Within DFT-PBEsol, monoclinic O6RuSr2Zn [C2/m, monoclinic] is found to have an E_form of -1.9 eV/atom.
Within DFT-PBEsol, MoSi2-type Ti2Pd [I4/mmm] (-1.5% biaxial strain in the (110) plane) is found to have an average DOS within approximately ±0.2 eV of the Fermi level of 0.599 states/eV per atom, a Fermi velocity averaged over the Fermi surface of 4.273 10⁵ m/s, an E(ε) − E(0) of 5.466 meV per atom and an average of the two in-plane principal stresses (tension taken as positive) of -3.978 GPa.
monoclinic AsGe3PbSb3Sr2 [Cm, monoclinic] was studied in MACE-MPA-0 (machine-learned potential), where its E_form equals -0.3 eV/atom.
cubic osmium disilicide [Fm-3m, cubic] was studied in hybrid DFT (HSE06) (remark: without LO-TO splitting), where its maximum zone-center phonon frequency (no LO-TO splitting) equals 277 cm^-1.
orthorhombic strontium zinc oxide [Cmcm, orthorhombic] was studied in DFT-PBEsol, where its effective mass of electrons equals 0.31 mₑ.
Within PET-OMAD-S (machine-learned potential), tetragonal Ag3AlTi4 [I4/mmm, tetragonal] is found to have an E_form of -0.1 eV/atom.
Within BEEF-vdW, rhombohedral ordered Mg0.5Cd0.5Te [R3m, rhombohedral] (-1% [0001] uniaxial strain) is found to have a volume per atom of 36 Å3/atom.
rhombohedral AsLa2Te [R-3m, rhombohedral] was studied in vdW-DF3-opt1, where its average DOS within approximately ±0.2 eV of the Fermi level equals 0.427 states/eV per atom and its Fermi velocity averaged over the Fermi surface equals 5.670 10⁵ m/s.
In experiments on MoAs2 (C2/m), the band gap is 0 eV (a metal, no gap). cubic molybdenum diarsenide [Pa-3, cubic] was studied in DFT-PBEsol, where its theoretical band gap equals 0.0 eV.
Within EAM (force field), tetragonal AuNi2W [I-4m2, tetragonal] is found to have a volume per atom of 14 Å3/atom.
tetragonal Ag2GaInTe4 [I-42m, tetragonal] was studied in PET-OMat-S (machine-learned potential), where its GH equals 14.26 GPa, its VRH-averaged elastic modulus E equals 37.96 GPa, its second-order elastic constant C11 equals 48.69 GPa, its second-order elastic constant C12 equals 32.49 GPa, its second-order elastic constant C13 equals 31.27 GPa and its second-order elastic constant C33 equals 50.36 GPa.
Experiment gives unstrained SnS2 (4-layer polytype, P63mc) a band gap of 2.22 eV (optical absorption). Within r2SCAN+D3(BJ)-ATM, 4H-tin disulfide [P63mc, hexagonal] (+0.75% shear, axes [1-100] and [11-20]) is found to have a theoretical band gap of 1.6 eV.
tetragonal Al2CuIr [P4/mmm, tetragonal] was studied in WC, where its theoretical band gap equals 0.0 eV.
tetragonal AsBSi2 [I-42d, tetragonal] was studied in DFT (r2SCAN) (remark: doubtful: the gap is so narrow that the bands may be inverted), where its harmonic mean of the directional hole effective masses equals 0.254 mₑ.
Within hybrid DFT (HSE06), trigonal MgSe3TeZn3 [P3m1, trigonal] ((11-20) biaxial strain, ε = -1%) is found to have a frequency of the lowest Γ-point optical mode (negative values denote imaginary frequencies) of 39.48 cm^-1.
orthorhombic AlCo3Mn2 [Cmmm, orthorhombic] ((100) biaxial strain, ε = +2.25%) was studied in DFT (r2SCAN), where its first-shell Al bond distance (max.) equals 2.919 Å and its lattice strain perpendicular to the (100) planes equals -1.191 %.
Within LDA (VWN), Nb2CoIr3 [R-3m] is found to have a theoretical band gap of 0.0 eV.
gamma-CuTi-type AgTi was studied in optB88-vdW (remark: doubtful: the average over energy may be far from the value at the Fermi level itself, and can even change the other way), where its average DOS within approximately ±0.2 eV of the Fermi level equals 0.542 states/eV per atom.
Within MACE-MPA-0 (machine-learned potential), trigonal AsB3PSb [P3m1, trigonal] (remark: without LO-TO splitting) is found to have a maximum zone-center phonon frequency (no LO-TO splitting) of 585 cm^-1.
Within SevenNet-l3i5 (machine-learned potential), rhombohedral In2O6SnSr [R3, rhombohedral] is found to have a volume per atom of 14 Å3/atom.
orthorhombic manganese orthostannate [Cmmm, orthorhombic] was studied in DFT-PBEsol, where its volume per atom equals 12 Å3/atom.
Within DFT-PBEsol, monoclinic Ag2Al2Se3Te [C2, monoclinic] ((001) biaxial strain, ε = -3%) (remark: doubtful) is found to have an average high-frequency dielectric constant of 7.932 and a directionally averaged long-wavelength refractive index of 2.816.
Within DFT (r2SCAN), InGa3Al2N6 [P3m1] (remark: without LO-TO splitting) is found to have a maximum zone-center phonon frequency (no LO-TO splitting) of 810 cm^-1.
Within AFQMC, NaInS2 [P-3m1] is found to have an energy of cohesion of 3.526 eV/atom.